DFT results

Cu3V4S8 [Cm]; r²SCAN; calculated band gap: 0.00 eV
antifluorite Na2S [Fm-3m]; r²SCAN; calculated band gap: 3.09 eV
Au1 Cu1 In2 Te4 [I$\bar{4}$]; r2SCAN+rVV10; calculated band gap: 0.09 eV
Al2 As2 Ba1 O7 [R32]; r²SCAN; calculated band gap: 4.82 eV
Co2P2O7 [P21/c]; r2SCAN+U; calculated band gap: 3.75 eV
F6 Na2 Nb1 [P4$_{2}$/mnm]; r²SCAN; calculated band gap: 0.88 eV
Au2TeS [Cm]; r2SCAN+rVV10; calculated band gap: 0.00 eV
Be1 Hg3 Te4 [P$\bar{4}$3m]; r2SCAN+rVV10; calculated band gap: 0.52 eV
B1 Br2 O3 Rb1 Zn2 [R32]; r²SCAN; calculated band gap: 4.30 eV [experiment: optical gap 5.79 eV (UV absorption edge)]
Ca1 H1 I1 [P4/nmm]; r2SCAN+rVV10; calculated band gap: 3.61 eV
Be2SeS [P-4m2]; r²SCAN; calculated band gap: 2.98 eV
Se3 Ta1 [P2$_{1}$/m]; r2SCAN+rVV10; calculated band gap: 0.00 eV
CaTiN2 [Pmmn]; r²SCAN; calculated band gap: 1.09 eV
O3 W1 [Im$\bar{3}$]; r²SCAN; calculated band gap: 1.28 eV [experiment: O3 W1 (P21/c): band gap 2.6 eV (n-type)]
F1 O6 P2 Sb1 [C2/c]; r²SCAN; calculated band gap: 4.52 eV
Al1 F6 Li1 Mg1 [P321]; r²SCAN; calculated band gap: 8.96 eV
knorringite (Mg$_{3}$Cr$_{2}$Si$_{3}$O$_{12}$); r2SCAN+U; calculated band gap: 4.00 eV
O4 Ti1 V1 [I4$_{1}$md]; r2SCAN+U; calculated band gap: 0.76 eV
A15 Nb$_{3}$Sn; r²SCAN; calculated band gap: 0.00 eV [experiment: band gap 0 eV (A15, a metal, no gap)]
ilmenite NaBiO3 [R-3]; r²SCAN; calculated band gap: 1.72 eV [experiment: band gap 2.6 eV]
RbLaF4 [Pnma]; r²SCAN; calculated band gap: 7.12 eV
Cu3 S1 Se3 Ta1 [R3m]; r²SCAN; calculated band gap: 1.82 eV
O2 Te1 [Fdd2]; r²SCAN; calculated band gap: 3.56 eV [experiment: O2 Te1 (amorphous): optical gap 3.79 eV (UV optical absorption)]
zircon-type TbAsO$_{4}$; r²SCAN (remark: 4f levels left out); calculated band gap: 4.84 eV
As2 Mg1 Te4 [R$\bar{3}$m]; r2SCAN+rVV10; calculated band gap: 0.78 eV
Ag6 F12 Ru1 [R$\bar{3}$]; r²SCAN; calculated band gap: 0.22 eV
As1 Nd1 O1 Ru1 [P4/nmm]; r²SCAN (remark: 4f levels left out); calculated band gap: 0.00 eV
Bi2 Cl1 Gd1 O4 [P4/mmm]; r²SCAN; calculated band gap: 1.79 eV [experiment: band gap 2.34 eV (powder, diffuse reflectance)]
As1 Bi3 Se3 [P2$_{1}$/m]; r2SCAN+rVV10; calculated band gap: 0.57 eV
Ba3 Ca1 O6 Rh1 [R$\bar{3}$c]; r²SCAN; calculated band gap: 0.15 eV
Ag1 In1 S4 Si1 [I$\bar{4}$]; r²SCAN; calculated band gap: 2.23 eV
N7 P4 Rb1 [Pnma]; r²SCAN; calculated band gap: 4.44 eV